DFT results

Compound & Symmetry & Case & experiment & Functional & Calculated band gap [eV] \\
\hline
willemite-II Si3N4 & I-43d & - & Si3N4 (amorphous): band gap 5.0 eV (approximate value) & TPSS & 4.13 \\
trigonal Ga₂AlN₃ & P3m1, trigonal & pressure: 12 GPa & Ga2AlN3 (alloy, P63mc): band gap 4.09 eV (film, photoluminescence peak) & PBE+D3 & 2.57 \\
Al4Te2SeS & - & sheet & - & PBE & 1.41 \\
TiTaNbIr9 & P4mm & - & - & PBE & 0.00 \\
rhombohedral Li₂GeWO₆ & R3̄, rhombohedral & (101̄0) in-plane biaxial strain of +3.6% & - & optB86b-vdW & 2.21 \\
La2NiSnO6 & P21/c & +0.5% biaxial strain in the (001) plane & - & r2SCAN & 2.49 \\
GeSiO4 & Cmmm & +1.6% uniaxial strain along [100], other dimensions held & - & GLLB-SC & 5.21 \\
trigonal CdZnSSe & P3m1, trigonal & - & Cd0.5Zn0.5S0.5Se0.5 (wurtzite, P63mc): band gap 2.45 eV (film, 300 K, optical transmission) & PBEsol & 0.47 \\